Calculated properties

CsKNiF6 in F-43m, No. 216
functional: MACE-MPA-0 (machine-learned potential)
atomic volume: 18.8 Å3/atom

MoCrO6 in Pm, No. 6
functional: PET-OMAD-S+D3(BJ) (machine-learned potential)
atomic volume: 14.2 Å3/atom

TaPtSe4 in C2/m, No. 12, external pressure of 2 GPa
functional: DFT-LDA
atomic volume: 20.6 Å3/atom

BaTi2ZrO6 in R32, at 6 GPa
functional: DFT (PBEsol)
atomic volume: 11.6 Å3/atom

Ti4PtAl7 in Pmmm, No. 47
functional: PET-OMat-S (machine-learned potential)
atomic volume: 15.8 Å3/atom

epsilon-elemental iron
functional: DFT (PBE)
atomic volume: 10.2 Å3/atom
lab value: Fe (Im-3m): volume 11.76 Å³/atom (298 K, diffraction)

bcc gold
functional: RPBE
atomic volume: 18.5 Å3/atom
lab value: Au (Fm-3m): volume 16.96 Å³/atom (diffraction)

ordered Ta0.5Nb0.5W in C2/m, No. 12, C2/m chemical order, 44% hetero-pairs
functional: DFT (PBEsol)
atomic volume: 16.5 Å3/atom

CdZnGa4O8 in F-43m, No. 216
functional: DFT (PBEsol)
atomic volume: 10.9 Å3/atom

bixbyite yttrium(III) oxide, external pressure of 4 GPa
functional: SevenNet-0 (machine-learned potential)
atomic volume: 14.9 Å3/atom
lab value: Y2O3 (Ia-3) at ambient pressure: volume 14.89 Å³/atom (diffraction)

KAu3S2 in C2/m, No. 12, -0.75% biaxial strain parallel to (001)
functional: DFT (PBE)
atomic volume: 27.8 Å3/atom

Zn3In2S6 in P3m1
functional: r2SCAN+D4
atomic volume: 21.3 Å3/atom
lab value: volume 22.29 Å³/atom (diffraction)

β-potassium bismuth disulfide, P2/m chemical order, 50% hetero-pairs
functional: r2SCAN meta-GGA
atomic volume: 27.3 Å3/atom
lab value: KBiS2 (R-3m): volume 27.18 Å³/atom (293 K, diffraction)

elemental antimony in Pm-3m, No. 221
functional: SevenNet-0 (machine-learned potential)
atomic volume: 30.0 Å3/atom
lab value: volume 31.55 Å³/atom (diffraction)

type-VIII clathrate elemental silicon
functional: DFT (PBE)
atomic volume: 22.4 Å3/atom
lab value: Si (Fd-3m): volume 20.02 Å³/atom (300 K, diffraction)

perovskite-type Mn4C, -3% biaxial strain parallel to (111)
functional: DFT (PBE)
remark: doubtful
atomic volume: 10.3 Å3/atom

Zn2CdGa2GeO8 in Cm, -0.5% uniaxial strain along [010]
functional: DFT (PBE)
atomic volume: 11.7 Å3/atom

BaTiO3 in Amm2
functional: DFT (PBEsol)
atomic volume: 12.8 Å3/atom
lab value: volume 12.87 Å³/atom (diffraction)

calcite LuBO3 in R-3c
functional: DFT (PBEsol)
atomic volume: 11.2 Å3/atom
lab value: volume 11.31 Å³/atom (diffraction)

BiSbSeTe2 in R3m, +2.4% uniaxial strain along [0001]
functional: PBE+D3(BJ)
atomic volume: 30.9 Å3/atom

ordered In0.4Ga0.6N in R3m, No. 160
functional: PW91
atomic volume: 13.7 Å3/atom

In2Ga3AlN6 in Cm, No. 8, -1.2% biaxial strain parallel to (100)
functional: GFN1-xTB (tight binding)
atomic volume: 13.9 Å3/atom

wurtzite Si0.5Ge0.5 in P63mc, No. 186, -2.4% uniaxial strain parallel to [11-20]
functional: DFT-LDA
atomic volume: 20.2 Å3/atom

Ge3Sn in P-4m2, +1% biaxial strain in the (100) plane
functional: rSCAN
atomic volume: 26.3 Å3/atom

delta-ferrous selenide
functional: DFT (PBE)
atomic volume: 17.0 Å3/atom
lab value: volume 17.02 Å³/atom (diffraction)

Ti3Mo3Co7 in R3m, No. 160, -1.5% biaxial strain parallel to (11-20)
functional: r2SCAN+rVV10
atomic volume: 12.1 Å3/atom

SnCdSSe in Pm
functional: rev-vdW-DF2
atomic volume: 24.3 Å3/atom

Rb2AgInBr6 in Fm-3m, No. 225
functional: DFT (PBEsol)
atomic volume: 32.0 Å3/atom

HgTaO3 in Pm-3m, No. 221
functional: SevenNet-0 (machine-learned potential)
atomic volume: 13.1 Å3/atom

germanium carbide in P-6m2, No. 187
functional: rev-vdW-DF2
atomic volume: 15.8 Å3/atom

B4N3Sb in P-6m2, No. 187
functional: r2SCAN+D3(BJ)
atomic volume: 12.8 Å3/atom

potassium lutetium sulfide in R-3m, No. 166, external pressure of 1 GPa
functional: r2SCAN meta-GGA
atomic volume: 24.3 Å3/atom
lab value: KLuS2 (R-3m) at ambient pressure: volume 24.61 Å³/atom (301 K, diffraction)